Simulation summary

crystal	space group	system	method	remark	result	experimental value
tetragonal Ag2Sc	I4/mmm	-	PET-OMAD-S (machine-learned potential)	-	elastic stiffness coefficient c44 55.66 GPa; Poisson's ratio from the Hill-averaged bulk and shear moduli 0.326	-
L12 AgPt3	Pm-3m	-	LAK	-	atomic volume 16.6 Å³ per atom	volume = 14.83 Å³/atom (diffraction)
trigonal AlTi	P-3m1	4 + 4 superlattice	r²SCAN	-	atomic volume 16.7 Å³ per atom	-
tetragonal ordered CdTe0.5S0.5	P-4m2	-	GGA-PBEsol	-	transverse acoustic velocity v_T in polycrystalline form 1.652 km s⁻¹; Debye characteristic temperature from elastic data 179.8 K	-
orthorhombic ordered Sn0.25Si0.75	Fmm2	-	MACE-MPA-0 (machine-learned potential)	-	atomic volume 25.2 Å³ per atom	-
rock-salt PbSe	-	-	GGA-PBEsol	-	mass density 8.383 g/cm³; average nearest-neighbor distance 3.049 angstrom; a-axis lattice constant 6.098 angstrom; average Pb-site bond length (6 nearest neighbors) 3.049 angstrom	density = 8.15 g/cm³ (cubic), a = 6.128 Å (NaCl (B1) type, X-ray analysis)
trigonal C2Cs2Pt	P-3m1	-	GGA-PBEsol	without LO-TO splitting	highest phonon wavenumber at q = 0 (without LO–TO splitting) 1797 cm^-1	highest zone-centre phonon = 1835 cm⁻¹ (powder, Raman)
AlB2-type B2Ti	P6/mmm	-2.4% uniaxial strain along [1-100]	GGA-PBEsol	-	a-axis lattice constant 2.965 angstrom; lattice constant c 3.202 angstrom; mass density 4.674 g/cm³; average nearest-neighbor distance 1.916 angstrom; shortest Ti–neighbor distance in the first coordination shell 2.333 angstrom; distance from titanium to the furthest atom in its first coordination sphere 2.361 angstrom	unstrained B2Ti (AlB2 type, P6/mmm): a = 3.03, c = 3.23 Å; unstrained B2Ti (hexagonal, P6/mmm): density = 4520 kg/m³